According to r2SCAN meta-GGA, Cu3Mg2TaO6 [C2/m] has a computed band gap E_g of 1.89 eV.
At the HSE06 hybrid DFT level, Ca2AsI [R-3m] shows a computed band gap E_g of 2.19 eV.
According to r2SCAN meta-GGA, KVO2(OH)2 [P2_12_12_1] has a computed band gap E_g of 3.98 eV.
At the r2SCAN meta-GGA level, wurtzite-derived MgGeN2 shows a computed band gap E_g of 3.28 eV. In the lab, MgGeN2 (Pna21) shows a band gap of 4.28 eV (film, optical transmittance).
At the r2SCAN meta-GGA level, ScHfCN [P4/nmm] shows a computed band gap E_g of 0.00 eV.
According to DD-r2SCANH with spin-orbit coupling, tetragonal BiOCl has a computed band gap E_g of 3.77 eV. In experiments on BiOCl (P4/nmm), the band gap is 3.44 eV.
At the DFT (PBEsol) level, Mg2Zn5Ge4TeO18 [P3] shows a computed band gap E_g of 2.15 eV.
According to HSE06 hybrid DFT, CuBeBr3 [C2/m] has a computed band gap E_g of 4.24 eV.
According to r2SCAN+rVV10, MgSnI4 [P3m1] has a computed band gap E_g of 1.66 eV.
At the r2SCAN meta-GGA level, Li3BaInO4 [P42/m] shows a computed band gap E_g of 3.20 eV.
According to vdW-DF-cx, Li2PdCl6 [R-3] has a computed band gap E_g of 1.45 eV.
According to DD-r2SCANH with spin-orbit coupling, NaYTiO4 [Pnma] has a computed band gap E_g of 7.35 eV.
At the r2SCAN meta-GGA level, YBi2ReO8 [P-1] shows a computed band gap E_g of 2.56 eV.
At the DD-r2SCANH with spin-orbit coupling level, wurtzite AlAs [P6_3mc] shows a computed band gap E_g of 2.58 eV. Measurements on AlAs (F-43m) find a band gap of 2.16 eV (298 K).
At the HSE06 hybrid DFT level, K2CoIrS4 [P2/m] shows a computed band gap E_g of 1.77 eV.
At the r2SCAN+rVV10 level, Cs3SrSnCl7 [I4mm] shows a computed band gap E_g of 1.78 eV.